DFT results

1. MgHgS2 (space group Pmmn): PBEsol (remark: without LO-TO splitting) maximum zone-center phonon frequency (no LO-TO splitting) 279 cm⁻¹
2. Ni2FeMgC (space group P4/mmm), ε = -1.5% along [100], all other strain components zero: r²SCAN (remark: doubtful; without LO-TO splitting) maximum zone-center phonon frequency (no LO-TO splitting) 634 cm⁻¹
3. IrCsS2 (space group R-3m): PBEsol (remark: without LO-TO splitting) maximum zone-center phonon frequency (no LO-TO splitting) 337 cm⁻¹
4. InNaCs2H6 (space group Fm-3m): PBEsol (remark: without LO-TO splitting) maximum zone-center phonon frequency (no LO-TO splitting) 1327 cm⁻¹
5. Al2ZnW (space group I-4m2): HISS (remark: without LO-TO splitting) maximum zone-center phonon frequency (no LO-TO splitting) 369 cm⁻¹
6. GaCdPdBa (space group R3m), +2% uniaxial deformation along [0001]: HSE06 (remark: without LO-TO splitting) maximum zone-center phonon frequency (no LO-TO splitting) 162 cm⁻¹
7. Cd5MgTe6 (space group C222), +3% [010]/[001] shear strain: HSE06 (remark: without LO-TO splitting) maximum zone-center phonon frequency (no LO-TO splitting) 248 cm⁻¹
8. Gd2Si2O7 (space group C2/m), +1.5% equibiaxial strain in (100), other strain components zero: r²SCAN (remark: without LO-TO splitting) maximum zone-center phonon frequency (no LO-TO splitting) 1055 cm⁻¹
9. HgCd2Mg3S6 (space group P3m1): PET-OMat-S (machine-learned potential) (remark: without LO-TO splitting) maximum zone-center phonon frequency (no LO-TO splitting) 367 cm⁻¹
10. AlGa3As2Sb2 (space group R3m): GAM (remark: without LO-TO splitting) maximum zone-center phonon frequency (no LO-TO splitting) 329 cm⁻¹
11. Mg3ZnSeTe3 (space group Pmm2): r²SCAN (remark: without LO-TO splitting) maximum zone-center phonon frequency (no LO-TO splitting) 285 cm⁻¹
12. Al3CuAg (space group I4mm): HSE06 (remark: without LO-TO splitting) maximum zone-center phonon frequency (no LO-TO splitting) 240 cm⁻¹
13. Pd5FeRu2 (space group I4/mmm): r²SCAN (remark: not the ground state; doubtful; without LO-TO splitting) maximum zone-center phonon frequency (no LO-TO splitting) 219 cm⁻¹
14. MgPb3Se4 (space group R-3m): PBEsol (remark: without LO-TO splitting) maximum zone-center phonon frequency (no LO-TO splitting) 227 cm⁻¹
15. rock-salt YN (space group Fm-3m): MACE-MPA-0 (machine-learned potential) (remark: without LO-TO splitting) maximum zone-center phonon frequency (no LO-TO splitting) 198 cm⁻¹
16. AlCdNO (space group Pmc2_1): r²SCAN+D3(BJ)-ATM (remark: without LO-TO splitting) maximum zone-center phonon frequency (no LO-TO splitting) 750 cm⁻¹
17. MgCa2N2 (space group C2/m), +1% isotropic strain within the (001) plane: r²SCAN (remark: without LO-TO splitting) maximum zone-center phonon frequency (no LO-TO splitting) 571 cm⁻¹
18. monoclinic wolframite-type WCuO4 (space group P2/c), +3% equibiaxial strain in (010), other strain components zero: PBEsol (remark: not the ground state; without LO-TO splitting) maximum zone-center phonon frequency (no LO-TO splitting) 860 cm⁻¹; vs measured: unstrained WCuO4 (P-1): highest zone-centre phonon 906 cm⁻¹ (single crystal, Raman scattering)
19. Lu4S4TeSe (space group C2/m), using the Y4S4TeSe cell parameters: HSE06 (remark: without LO-TO splitting) maximum zone-center phonon frequency (no LO-TO splitting) 307 cm⁻¹
20. Pb2S3 (space group R-3m): r²SCAN+rVV10 (remark: without LO-TO splitting) maximum zone-center phonon frequency (no LO-TO splitting) 237 cm⁻¹
21. Ga2ZnMgSr (space group I-4m2): PET-MAD-S 1.6 (machine-learned potential) (remark: without LO-TO splitting) maximum zone-center phonon frequency (no LO-TO splitting) 245 cm⁻¹
22. GaInSe2I2 (space group Cm), +1.5% equibiaxial strain in (010), other strain components zero: rVV10 (remark: without LO-TO splitting) maximum zone-center phonon frequency (no LO-TO splitting) 238 cm⁻¹
23. Mo3Nb2Ti (space group Cmm2), +1.2% isotropic strain within the (100) plane: r²SCAN (remark: without LO-TO splitting) maximum zone-center phonon frequency (no LO-TO splitting) 241 cm⁻¹
24. V3Ta2 (space group Fmmm), under 4 GPa: HSE06 (remark: without LO-TO splitting) maximum zone-center phonon frequency (no LO-TO splitting) 275 cm⁻¹